Calculated properties

Task: estimate the OFR2 result for cubic mercury(II) telluride in F-43m.
Answer: lattice constant a 6.516 Å
When HgTe (F-43m) is measured, a = 6.453 Å.

Q: What does r²SCAN+D4 give for ferroelectric lithium metatantalate?
A: The lattice constant a is 5.124 Å and the lattice constant c is 13.778 Å.
Experimentally, it has a = 5.154, c = 13.784 Å (rhombohedral R3c).

Q: What does BEEF-vdW give for spinel FeV2O4?
A: The lattice constant a is 8.469 Å.
As measured, FeV2O4 (Fd-3m) has a = 8.49 Å (H1_1 (spinel type), diffraction).

Task: estimate the r²SCAN+D3 result for scheelite-type lead molybdenum oxide (remark: D3 may have made this false).
Answer: lattice constant a 5.434 Å and lattice constant c 11.989 Å
Measurements on it find a = 5.44, c = 12.11 Å (scheelite, 298 K).

Q: What does rev-vdW-DF2 give for La5Si3 in I4/mcm?
A: The lattice constant a is 7.978 Å and the lattice constant c is 13.709 Å.
Experimentally, it has a = 7.95 Å.

Q: What does revTPSS give for Ca5(BO3)3F in Cm?
A: The lattice constant a is 8.148 Å, the lattice constant b is 16.099 Å, the lattice constant c is 3.547 Å and the cell angle β is 100.78 degrees.
Experiment gives it a = 8.129, b = 16.051, c = 3.539 Å (diffraction structure determination, on the paper's own axes).

Q: What does AM05 give for orthorhombic ZnGeN2 in Pna21?
A: The lattice constant a is 5.443 Å, the lattice constant b is 6.408 Å and the lattice constant c is 5.183 Å.
As measured, it has a = 5.45 Å (powder, neutron diffraction, on the paper's own axes).

Q: What does r²SCAN+D4 give for B1 strontium monosulfide?
A: The lattice constant a is 6.026 Å.
In the lab, SrS (Fm-3m) shows a = 6.02 Å (298 K).

Q: What does PBE+D3 give for defect chalcopyrite HgIn2Te4?
A: The lattice constant a is 6.246 Å and the lattice constant c is 12.432 Å.
As measured, it has a = 6.186, c = 12.37 Å (defect chalcopyrite (uncertain), 298 K).

Task: estimate the MS2 result for KInSe2 in C2/c.
Answer: lattice constant a 11.526 Å, lattice constant b 11.536 Å, lattice constant c 15.709 Å and cell angle β 100.48 degrees

Task: estimate the r²SCAN-L result for Pd2ZrGa in Fm-3m.
Answer: lattice constant a 6.444 Å
When it is measured, a = 6.375 Å (polycrystal, powder XRD).

Q: What does vdW-DF-cx give for CuCd(SeO3)2 in P21/c?
A: The lattice constant a is 7.540 Å, the lattice constant b is 10.417 Å, the lattice constant c is 7.170 Å and the cell angle β is 93.59 degrees.

Task: estimate the rev-vdW-DF2 result for RuGa2 in Fddd.
Answer: lattice constant a 4.761 Å, lattice constant b 8.235 Å and lattice constant c 8.722 Å
Measurements on it find a = 8.19, c = 8.712 Å (orthorhombic TiSi2 type, ceramic, powder XRD, on the paper's own axes).

Q: What does LAK give for EuB6 (europium hexaboride) in Pm-3m?
A: The lattice constant a is 4.174 Å.
In experiments on EuB6 (Pm-3m), a = 4.185 Å (cubic).

Q: What does GGA-PBEsol give for Tl2Cu2SnS4 in Ibam?
A: The lattice constant a is 5.196 Å, the lattice constant b is 11.339 Å and the lattice constant c is 13.391 Å.
Experimentally, it has a = 5.379, b = 11.268, c = 13.413 Å (175 K, diffraction, on the paper's own axes).

Q: What does r²SCAN give for CoBr2 (cobaltous bromide) in P-3m1?
A: The lattice constant a is 3.746 Å and the lattice constant c is 6.346 Å.
Measurements on it find a = 3.728 Å (CdI2 type).